| crystal | space group | case | method | result | experiment |
|---|---|---|---|---|---|
| MoCo2B4 | Immm | (001) surface, 6.2 Å film | r2SCAN | electron work function 5.1 eV | - |
| alpha-GeSe | Pnma | sheet, 3 layers | HSE06 | electron affinity 3.4 eV | GeSe (Pnma): electron affinity 4.27 eV (ionisation energy less the band gap) |